[HSE06] CsKPaBr6 (space group #163): theoretical E_g (direct) = 3.41 eV
[HSE06] CdMnIn4S8 (space group #81): theoretical E_g (direct) = 2.58 eV
[HSE06] MgTiN2 (space group #62): theoretical E_g (direct) = 1.65 eV, theoretical band-gap energy (incl. SOC) = 1.65 eV
[HSE06] LiTlPuCl6 (space group #163): theoretical E_g (direct) = 2.00 eV
[HSE06] C5H8O7P2S2 (space group #15): theoretical E_g (direct) = 4.27 eV, theoretical band-gap energy (incl. SOC) = 4.21 eV
[HSE06] K2MoBr6 (space group I4/m): theoretical E_g (direct) = 1.40 eV
[HSE06] Rb3MgNp3S8 (space group #12): theoretical E_g (direct) = 0.96 eV
[HSE06] C4H3BrClN3 (space group #14): theoretical E_g (direct) = 4.27 eV, theoretical band-gap energy (incl. SOC) = 4.13 eV
[HSE06] Na3PaPu2Te6 (space group C2/m): theoretical E_g (direct) = 0.41 eV
[HSE06] C10H10Br4MnN2 (space group #15): theoretical E_g (direct) = 1.83 eV
[HSE06] Ruddlesden–Popper Cs2SnI2Cl2 (space group I4/mmm): theoretical E_g (direct) = 2.02 eV, theoretical band-gap energy (incl. SOC) = 1.84 eV, theoretical smallest same-k valence-to-conduction gap with SOC = 1.84 eV [expt.: optical gap = 2.62 eV, optical gap = 2.62 eV (powder, diffuse reflectance)]
[HSE06] KOsCl2F6 (space group #59): theoretical E_g (direct) = 3.70 eV
[HSE06] TaP2NCl12 (space group #15): theoretical E_g (direct) = 4.21 eV, theoretical band-gap energy (incl. SOC) = 4.10 eV, theoretical smallest same-k valence-to-conduction gap with SOC = 4.14 eV
[HSE06] BaCuCmS3 (space group #63): theoretical E_g (direct) = 2.35 eV, theoretical band-gap energy (incl. SOC) = 2.09 eV
[HSE06] C11H18Cl2N4OPdS (space group #2): theoretical E_g (direct) = 4.66 eV, theoretical band-gap energy (incl. SOC) = 4.66 eV
[HSE06] NaLiSc2F8 (space group #65): theoretical E_g (direct) = 8.46 eV, theoretical band-gap energy (incl. SOC) = 8.46 eV